Calculated properties

1. 1T-HfTe2 (P-3m1): PBE+D3 average volume per atom 28.8 Å³/atom
2. ilmenite cobalt(II) titanate: B3LYP average volume per atom 10.5 Å³/atom; vs expt.: volume = 10.31 Å³/atom (diffraction)
3. hafnium tin carbide MAX phase: revPBE+D3 average volume per atom 16.9 Å³/atom
4. B11 TiAu (P4/nmm): r2SCAN average volume per atom 16.8 Å³/atom; vs expt.: TiAu (Pm-3m): volume = 17.23 Å³/atom (diffraction)
5. spinel CoCr2O4 (Fd-3m): r2SCAN0 average volume per atom 10.2 Å³/atom; vs expt.: volume = 10.34 Å³/atom (diffraction)
6. bytízite (Cu3SbSe3): r2SCAN+rVV10 average volume per atom 20.3 Å³/atom; vs expt.: volume = 20.70 Å³/atom (diffraction)
7. OsO4 (osmium tetroxide) (C2/c): PET-OMat (a learned potential that was trained on PBE), at its own relaxed structure and not DFT's average volume per atom 19.4 Å³/atom; vs expt.: OsO4 (C2): volume = 16.43 Å³/atom (diffraction)
8. HoAu2 (I4/mmm): vdW-DF2 average volume per atom 23.2 Å³/atom; vs expt.: volume = 20.15 Å³/atom (diffraction)
9. CrB-type ScSi (Cmcm): MACE-MPA-0 (a learned potential that was trained on PBE), at its own relaxed structure and not DFT's average volume per atom 18.0 Å³/atom
10. 2H-molybdenum diselenide: revPBE (remark: it relaxed far from the starting structure) average volume per atom 30.9 Å³/atom
11. Ca3Cr2Si3O12 (Ia-3d): RPBE average volume per atom 11.5 Å³/atom; vs expt.: volume = 10.79 Å³/atom (diffraction)
12. α-rhodium(III) oxide: BLYP average volume per atom 11.3 Å³/atom
13. chalcopyrite zinc tin phosphide: HSE06+D3 average volume per atom 21.9 Å³/atom
14. D022 tantalum trialuminide: r2SCAN-L average volume per atom 15.6 Å³/atom; vs expt.: volume = 15.75 Å³/atom (293 K, diffraction)
15. Rb2Cu2TiS4 (P42/mcm): HSEsol average volume per atom 22.5 Å³/atom; vs expt.: volume = 22.95 Å³/atom (153 K, diffraction)
16. RbAuI3 (C2/m): MS2 average volume per atom 40.7 Å³/atom; vs expt.: volume = 40.85 Å³/atom (295 K, diffraction)
17. Ba2ZnSi2O7 (C2/c): PBE0 average volume per atom 15.0 Å³/atom; vs expt.: volume = 14.81 Å³/atom (293 K, diffraction)
18. trigonal selenium: r2SCAN+D3 average volume per atom 27.1 Å³/atom; vs expt.: volume = 27.26 Å³/atom (diffraction)
19. ZrTe3O8 (Ia-3): B3LYP average volume per atom 16.5 Å³/atom; vs expt.: volume = 15.06 Å³/atom (293 K, diffraction)
20. Sc3CrO6 (R-3): r2SCAN+U average volume per atom 11.4 Å³/atom
21. m-lanthanum niobate: r2SCAN+rVV10 average volume per atom 13.8 Å³/atom; vs expt.: volume = 13.85 Å³/atom (diffraction)
22. CaCl2-type CaBr2 (Pnnm): r2SCAN average volume per atom 33.0 Å³/atom; vs expt.: volume = 32.74 Å³/atom (diffraction)
23. Magnéli phase V5O9 (P-1): r2SCAN+U average volume per atom 10.1 Å³/atom; vs expt.: volume = 10.00 Å³/atom (diffraction)
24. ErSi (erbium monosilicide) (Cmcm): PBE0 average volume per atom 20.7 Å³/atom; vs expt.: volume = 20.52 Å³/atom (diffraction)